Computed values

| formula | symmetry | case | theory | remark | computed bandgap [eV] | observed |
|---|---|---|---|---|---|---|
| Be2SnGeP4 | I-4 | - | HSE06 hybrid DFT | - | 1.62 | - |
| ordered HgSe0.75S0.25 | Pmn2_1 | - | HSE06 with spin-orbit coupling | - | 0.00 | - |
| SrAuAl6 | P4/mmm | - | OFR2 | - | 0.00 | - |
| CuAu-ordered InGaP2 | P-4m2 | - | HSE06 hybrid DFT | - | 1.76 | InGaP2 (phase not stated): band gap = 1.83 eV (p-type layer in tandem cell) |
| NaCl-type InTe | - | nonmagnetic calculation | r²SCAN+rVV10 | - | 0.00 | InTe (I4/mcm): band gap = 0.22 eV (polycrystal, optical absorption) |
| LiMgAs | P4/nmm | - | HSE06 hybrid DFT | - | 1.87 | - |
| InAlTeS2 | Cmc2_1 | - | HSE06+D3 | - | 2.00 | - |
| Li2Ca3Ga9 | Immm | - | r2SCAN meta-GGA | - | 0.00 | - |
| Sr2CaTeO6 | P21/c | - | HSE06 hybrid DFT | - | 5.39 | band gap = 3.75 eV (monoclinic double perovskite, ceramic, UV-vis diffuse reflectance) |
| Zn5Se4S | I-4 | - | GW (G0W0 from HSE06) | - | 3.15 | ZnS0.2Se0.8 (P63mc): band gap = 2.84 eV (nanostructure, UV-vis absorption edge) |
| Gd4Ga2O9 | P2_1/c | - | HSE06 hybrid DFT | - | 5.23 | - |
| Si2C6H18S | C2/c | - | HSE06 hybrid DFT | - | 5.64 | - |
| α-CdSO4 | Pmn2_1 | - | HSE06 hybrid DFT | - | 5.26 | - |
| β-AgVO3 | Cm | - | HSE06 hybrid DFT | - | 2.85 | - |
| AgCu2PS4 | Pmn2_1 | - | HSE06 hybrid DFT | - | 2.43 | - |
| hexagonal Mg3BN3 | - | - | DFT (PBEsol) | - | 1.31 | - |
| PdSbO4 | Cmmm | - | HSE06 hybrid DFT | - | 0.00 | - |
| NdTb3Zn2 | P4/mmm | - | r2SCAN meta-GGA | 4f levels left out | 0.00 | - |
| ordered CdTe0.8Se0.2 | R3m | - | r²SCAN+rVV10 | - | 0.82 | CdTe0.8Se0.2 (alloy, F-43m): band gap = 1.43 eV (photoluminescence) |
| Ir2InB2 | I4/mmm | - | r2SCAN meta-GGA | - | 0.00 | - |
| Ba2Ag2O5 | Pna2_1 | - | r²SCAN+U+rVV10 | - | 1.44 | - |
| Ti2As | I4/mmm | - | r2SCAN meta-GGA | - | 0.00 | - |
| Mn7GaN2 | P4/mmm | - | r2SCAN meta-GGA | - | 0.00 | - |
| BaDyCuTe3 | Cmcm | - | HSE06 hybrid DFT | 4f levels left out | 1.20 | - |
| SrAl2Se4 | Cccm | - | G0W0 with spin-orbit coupling | - | 4.70 | - |
| ZnIn2SiN4 | I-42m | - | HSE06 hybrid DFT | - | 2.12 | - |
| Ni2In-type Rb2S | - | - | HSE06 hybrid DFT | - | 2.99 | - |
| AgZn2GaS4 | I-42m | - | HSE06 hybrid DFT | - | 2.77 | - |
| SrCuZn2Ge | I4mm | - | r2SCAN meta-GGA | - | 0.00 | - |
| TaMn3 | Fm-3m | - | r2SCAN meta-GGA | - | 0.00 | - |
| BaInAs | Pnma | - | r²SCAN+rVV10 | - | 0.00 | - |
| Ca6ZrSe8 | Fm-3m | - | G0W0 with spin-orbit coupling | - | 3.10 | - |